How well do first-principles methods describe LiRuGa2 (Fm-3m)?

Volume
- calculated, DFT (PBE): 13.96 Å³/atom
- calculated, rev-vdW-DF2: 13.75 Å³/atom
- calculated, PET-OMat-S (machine-learned potential): 13.97 Å³/atom
- calculated, SG4: 13.38 Å³/atom
- calculated, revTPSS: 13.31 Å³/atom
- calculated, WC: 13.49 Å³/atom
- calculated, PW91: 14 Å³/atom
- calculated, PET-OMAD-S (machine-learned potential): 13.38 Å³/atom
- calculated, DFT (LDA): 12.95 Å³/atom
- calculated, DFT (r2SCAN): 13.51 Å³/atom
- calculated, MACE-MPA-0 (machine-learned potential): 13.66 Å³/atom
- calculated, DFT (PBEsol): 13.37 Å³/atom
- calculated, PBEsol+SOC: 13.41 Å³/atom
- calculated, MS2: 13.46 Å³/atom
- expt.: 14.03 Å³/atom (diffraction)

Lattice constant a
- calculated, DFT (PBE): 6.07 Å
- calculated, DFT (r2SCAN): 6.001 Å
- calculated, DFT (PBEsol): 5.983 Å
- expt.: 6.077 Å (diffraction)